With HSEsol, we obtain for rhombohedral Al₃In₂P₂Sb₃ (space group R3m) a volume of 27 Å³/atom.
Calculations on rhombohedral AlScN₂ (space group R3̄m) (under an applied pressure of 7.5 GPa) with GAM yield a volume of 10 Å³/atom.
Calculations on Sr2OsH6 (space group Fm-3m) with HSE06 yield a volume of 12 Å³/atom.
Calculations on tetragonal Ag₂CuCoCa₄N₂ (space group I4/mmm) with HSE06 yield a volume of 19 Å³/atom.
Calculations on monoclinic CdGe₂ZnO₄ (space group Pm) with r²SCAN yield a volume of 14 Å³/atom.
Calculations on BeCd2ZnS4 (space group R3m) with PET-MAD-S 1.6 (machine-learned potential) yield a volume of 21 Å³/atom.
Calculations on chalcopyrite CuBS₂ with PET-OMAD-S (machine-learned potential) yield a volume of 14 Å³/atom.
With r²SCAN, we obtain for cubic Mo₃V (space group Fm3̄m) a volume of 15 Å³/atom.
Calculations on rhombohedral SbInO₃ (space group R3c) with LDA yield a volume of 14 Å³/atom.
Calculations on Ir2Cu2Pt (space group C2/m) with mBEEF yield a volume of 13 Å³/atom.
Calculations on 8H-carborundum with MEAM (force field) yield a volume of 10 Å³/atom. In the lab, SiC (P63mc) shows a volume of 10.34 Å³/atom (8-layer polytype, diffraction).
Calculations on ZnScGaSe3Te (space group P1) with LDA yield a volume of 26 Å³/atom.